Computed values

Li4CuNBrCl (space group Imm2, No. 44), +1% (010) biaxial strain; r2SCAN meta-GGA (remark: without LO-TO splitting); highest phonon wavenumber at q = 0 (without LO–TO splitting): 723 cm^-1
SnB2O3F2 (space group P31m, No. 157); rVV10 (remark: without LO-TO splitting); highest phonon wavenumber at q = 0 (without LO–TO splitting): 946 cm^-1
Ti4N (space group Pm-3m); DFT (PBEsol) (remark: without LO-TO splitting); highest phonon wavenumber at q = 0 (without LO–TO splitting): 619 cm^-1
LaRu2SiAs (space group I4mm, No. 107), ε_biax = +1% in the (001) plane, all other strains zero; HSE06 hybrid DFT (remark: without LO-TO splitting); highest phonon wavenumber at q = 0 (without LO–TO splitting): 364 cm^-1
NbW3S2Se6 (space group P3m1, No. 156); rVV10 (remark: without LO-TO splitting); highest phonon wavenumber at q = 0 (without LO–TO splitting): 385 cm^-1
BAl3N3P (space group Amm2, No. 38); DFT (PBEsol) (remark: without LO-TO splitting); highest phonon wavenumber at q = 0 (without LO–TO splitting): 806 cm^-1
AgCuHgSnS4 (space group I-4, No. 82), +1% (100) biaxial strain; r2SCAN meta-GGA (remark: without LO-TO splitting); highest phonon wavenumber at q = 0 (without LO–TO splitting): 332 cm^-1
indium(III) sulfide (In2S3) (space group Pbcn, No. 60); DFT (PBEsol) (remark: without LO-TO splitting); highest phonon wavenumber at q = 0 (without LO–TO splitting): 349 cm^-1 [observed: In2S3 (tetragonal defect spinel, I41/amd): highest zone-centre phonon = 367 cm⁻¹ (Raman scattering)]